BeS$_{2}$Zn (P$\bar{4}$m2) by PET-OMAD-S (machine-learned potential) → V/N 16.6 A^3/atom
B2 MgSc by PET-MAD-S 1.6 (machine-learned potential) → V/N 23.4 A^3/atom
AuCu3-type Pd$_{3}$Sc by LDA+SOC → DOS near E$_{F}$ (about ±0.2 eV) 0.635 states/eV per atom, average Fermi velocity 3.735 10⁵ m/s
AlN$_{4}$ScY$_{2}$ (Cmmm) by DFT-PBEsol → V/N 12.4 A^3/atom
PdCdF6 (R-3) by DFT-PBEsol → Hill shear modulus 16.65 GPa, VRH Young's modulus 42.12 GPa, c$_{11}$ 45.48 GPa, c$_{12}$ 9.94 GPa, c$_{13}$ 28.35 GPa
MgMoN$_{2}$ (P6$_{3}$/mmc) by DFT-PBEsol → lowest zone-centre optic mode frequency (negative when imaginary) 122.5 cm^-1, κ$_{l}$,avg (300 K) 54.44 W/(m·K), basal-plane (⊥ c) lattice thermal conductivity at T = 300 K 67.31 W/(m·K), lattice contribution to the c-axis thermal conductivity at 300 K 28.69 W/(m·K), isotopically pure lattice thermal conductivity κ$_{pure}$ at 300 K, averaged over x, y and z 66.73 W/(m·K)
Ti2VC2N (I4mm) by DFT-r2SCAN → ρ$_{0λ}$ within the basal plane 8.166 10⁻¹⁶ Ω m², (ρλ)_c 13.99 10⁻¹⁶ Ω m², ν (Hill average) 0.206, polycrystalline longitudinal elastic wave velocity v$_{l}$ 10.32 km s⁻¹, shear sound speed (polycrystalline) 6.277 km s⁻¹, Debye temperature from elastic constants 974.6 K
Al$_{2}$AsP (R3m) by DFT-PBEsol → compression modulus 79 GPa
zinc-blende AlSb, at 4 GPa by HSEsol → calculated E$_{g}$ 1.65 eV [experimental value: AlSb (F-43m) at ambient pressure: band gap = 1.6 eV]
beta-Mg$_{2}$Si by DFT-PBEsol → unit-cell edge length a 6.324 Å, crystal density 2.014 g cm⁻³, average nearest-neighbour interatomic distance 2.738 Å, mean interatomic distance between silicon and its 8 nearest neighbouring atoms 2.738 Å [experimental value: a = 6.39 Å (β, cubic, precipitate phase in Al-Mg-Si alloys), density = 1.94 g/cm³ (fluorite, 293 K)]
AlN$_{2}$Sc (P3m1), ε$_{biax}$ = +1.2% in the (0001) plane by DFT-HSE06 → calculated E$_{g}$ 4.41 eV
KLiS (F$\bar{4}$3m) by DFT-PBEsol → crystal density 1.695 g cm⁻³, average nearest-neighbour interatomic distance 2.918 Å, mean interatomic distance between lithium and its 4 nearest neighbouring atoms 2.918 Å, mean interatomic distance between potassium and its 4 nearest neighbouring atoms 2.918 Å